{"formula": "wolframite InNbO4", "xc": "PBE+D3", "a-axis length [angstrom]": 4.870, "b lattice parameter [angstrom]": 5.832, "c [angstrom]": 5.171, "lattice angle β [°]": 91.00, "experiment": "a = 4.843, b = 5.771, c = 5.149 Å (powder X-ray diffraction at ambient conditions, on the paper's own axes)"}
{"formula": "Eu3In2P4", "sg": "Pnnm", "xc": "BLYP", "net magnetization [Bohr magnetons per atom]": 2.32}
{"formula": "C15 YFe2", "sg": "No. 227", "xc": "optB86b-vdW", "m_spin(Y) [Bohr magnetons]": 0.29, "m_spin(Fe) [Bohr magnetons]": 1.78, "experiment": "ordered moment 1.77 μB (cubic, for Fe, from net magnetization and neutron Y moment)"}
{"formula": "wolframite-type MnWO4", "xc": "revPBE+D3", "remark": "D3 may have made this false; of the electrons alone, at long wavelengths", "refractive index": 2.83, "refractive index anisotropy (Δn)": 0.404, "experiment": "refractive index 2.22 (huebnerite, at 589 nm), size of the birefringence 0.13 (hübnerite, single crystal, at 589 nm)"}
{"formula": "Cs2Cd3Te4", "sg": "No. 72", "xc": "MS2", "volume [Å^3/atom]": 38.5, "experiment": "volume 37.08 Å³/atom (diffraction)"}
{"formula": "B11 TiAu", "sg": "No. 129", "xc": "HSE06+D3", "volume [Å^3/atom]": 15.8, "experiment": "TiAu (Pm-3m): volume 17.23 Å³/atom (diffraction)"}
{"formula": "CsCl-type ZrCo", "xc": "r2SCANh", "a-axis length [angstrom]": 3.231, "experiment": "a = 3.196 Å (X-ray diffraction)"}
{"formula": "orthorhombic perovskite NaOsO3", "xc": "DFT (PBE)", "bulk elastic modulus [GPa]": 153, "experiment": "bulk modulus 152 GPa (orthorhombic perovskite, synchrotron XRD compression to 41 GPa)"}
{"formula": "antifluorite Li2O", "xc": "BEEF-vdW", "bulk elastic modulus [GPa]": 82, "experiment": "bulk modulus 90 GPa (anti-fluorite)"}
{"formula": "Ni2P", "sg": "No. 189", "xc": "r2SCAN+D4", "a-axis length [angstrom]": 5.793, "c [angstrom]": 3.338, "experiment": "a = 5.862, c = 3.367 Å (hexagonal)"}
{"formula": "galena (PbS)", "xc": "DFT (PBEsol)", "enthalpy of formation [eV per atom]": -0.54, "experiment": "formation enthalpy -100.4 kJ/mol (298 K)"}
{"formula": "huntite-type GdFe3(BO3)4", "xc": "r2SCAN+D4", "enthalpy of formation [eV per atom]": -2.44}
{"formula": "AgNbO3", "sg": "Pbcm", "case": "on the r2SCAN structure", "xc": "G0W0 from r2SCAN", "calculated E_gap [eV]": 3.32, "experiment": "band gap 2.8 eV (polycrystal, UV-vis absorption)"}
{"formula": "bismite (Bi2O3)", "xc": "r2SCAN+D4", "a-axis length [angstrom]": 5.861, "b lattice parameter [angstrom]": 8.125, "c [angstrom]": 7.471, "lattice angle β [°]": 112.83, "experiment": "a = 5.849, b = 8.166, c = 7.51 Å (monoclinic alpha, P21/c setting, on the paper's own axes)"}
{"formula": "Heusler Mn2VAl", "sg": "Fm-3m", "xc": "HSE06+D3", "a-axis length [angstrom]": 6.111, "experiment": "a = 5.874 Å (L21, 298 K)"}
{"formula": "chalcopyrite CdSiAs2", "sg": "No. 122", "xc": "r2SCANh", "calculated E_gap [eV]": 1.61, "experiment": "band gap 1.55 eV (chalcopyrite)"}